Simulation summary

Compound  Space group  Case  Theory  Remark  Result  experiment
Fe3Ni2  C2/m  ε_biax = +2.4% in the (100) plane  DFT (PBEsol)  -  cell volume per atom 11.1 Å3/atom  -
RuCo2NiSi8  R3m  ε_biax = +1.5% in the (0001) plane  PET-OMat-S (machine-learned potential)  -  cell volume per atom 13.7 Å3/atom  -
Ag2Ni3  R-3m  -  MACE-MPA-0 (machine-learned potential)  -  bulk modulus B 135 GPa  -
lithium bismuthate  R-3c  -  WC  -  effective mass of electrons 0.54 m₀  -
BaLaV2O6  P4/mmm  -  r2SCAN meta-GGA  -  magnetic moment per atom 0.00 μ_B/atom  -
zinc-blende gallium nitride  -  ε_[111] = +1.5%, uniaxial  RPBE  -  calculated electronic band gap 1.71 eV  unstrained GaN (zinc-blende, F-43m): band gap = 3.27 eV (approximate value)
hexagonal diamond (carbon)  -  -  PET-OMAD-S (machine-learned potential)  -  cell volume per atom 5.6 Å3/atom  volume = 5.56 Å³/atom (diffraction)
magnesium orthostannate  Pbam  -  HSE06@PBE  -  calculated electronic band gap 4.32 eV  -
TiVO4  Pmn2_1  -  DFT (PBEsol)  -  heat of formation -2.72 eV per atom  -
Au2AlPbO4  P-6m2  -  PET-OMat-S (machine-learned potential)  -  cell volume per atom 14.2 Å3/atom  -
Sc5GaN6  C2/m  -  PET-MAD-S 1.6 (machine-learned potential)  -  heat of formation -1.87 eV per atom  -
LiCa2Ga  Fm-3m  -  r2SCAN meta-GGA  -  cell volume per atom 26.3 Å3/atom  -
LiPS3  C2/m  -  HSE06@PBE  -  calculated electronic band gap 2.84 eV  -
Na2GeO3  Cmc21  +1.5% biaxial strain in the (001) plane  HSE06@PBE  -  calculated electronic band gap 4.77 eV  -
sodium lanthanum titanate  P4/mmm  -  r2SCAN meta-GGA  -  effective mass of electrons 0.66 m₀  -
PdNiGe2  P2_1/m  -  DFT-LDA  -  DOS near EF (about ±0.2 eV) 0.315 states/eV per atom  -
CaAgO2  Cmme  ε_[001] = +2.4%, uniaxial  DFT (PBE)  -  DOS near EF (about ±0.2 eV) 0.185 states/eV per atom  -
Hf5Nb3C8  P4/mmm  +0.75% biaxial strain in the (100) plane  DFT (PBEsol)  -  cell volume per atom 11.9 Å3/atom  -
FeCoB  Ima2  -  DFT (PBE)  -  cell volume per atom 8.9 Å3/atom  -
Mn4Te3Se  R-3m  ε_[0001] = -0.75%, uniaxial  DFT (PBEsol)  -  cell volume per atom 21.6 Å3/atom  -
CuVSSe  Pmm2  -  LAK  -  calculated electronic band gap 0.00 eV  -
YPbNI2  P-6m2  -  optB88-vdW  doubtful  DOS near EF (about ±0.2 eV) 0.248 states/eV per atom  -
A15 niobium-tin  Pm-3n  -  WC  -  DOS near EF (about ±0.2 eV) 1.423 states/eV per atom  -
Na2MgF4  I4/mmm  -  GW (G₀W₀@PBE)  -  calculated electronic band gap 10.16 eV  -